Simulation summary

Within TPSS, TlSrWNbO6 (No. 216) (remark: doubtful: it includes the strain energy of another functional's geometry) is found to have a ΔHf of -2.23 eV per atom.

ordered Cd0.5Zn0.5Te (No. 156) (+1.5% equibiaxial strain in (0001)) was studied in PET-OMAD-S (machine-learned potential), where its frequency of the lowest Γ-point optical mode (negative values denote imaginary frequencies) equals 34.73 cm-1.

Within PBEsol, Au3AsS3 (No. 161) (lattice fixed to that of Ag3AsS3) is found to have a frequency of the lowest Γ-point optical mode (negative values denote imaginary frequencies) of 29.73 cm-1, a ⟨ε∞⟩ of 12.16 and a long-wavelength refractive index n∞ averaged over polarisation directions of 3.488.

Within WC, Zr2W2C3 (No. 160) is found to have a mean density of states in a window of roughly ±0.2 eV centred on EF of 0.443 states/eV per atom.

Within PET-OMAD-S (machine-learned potential), a two-dimensional crystal of Sb2SeTe2 (remark: without LO-TO splitting) is found to have a highest-frequency Γ mode without LO–TO splitting of 190 cm-1.

elemental iron (Fe) (No. 139) (+2.4% strain applied along the [001] axis) was studied in PBEsol, where its cell volume per atom equals 10.4 A^3/atom. When unstrained Fe (Im-3m) is measured, the volume is 11.73 Å³/atom (diffraction).

Within MS2, carbon dioxide (CO2) (No. 136) (remark: doubtful: it includes the strain energy of another functional's geometry) is found to have a ΔHf of 0.24 eV per atom.

ordered Ba0.25Sr0.75SiN2 (No. 8) was studied in GLLB-SC, where its computed direct gap Eg,dir equals 5.401 eV.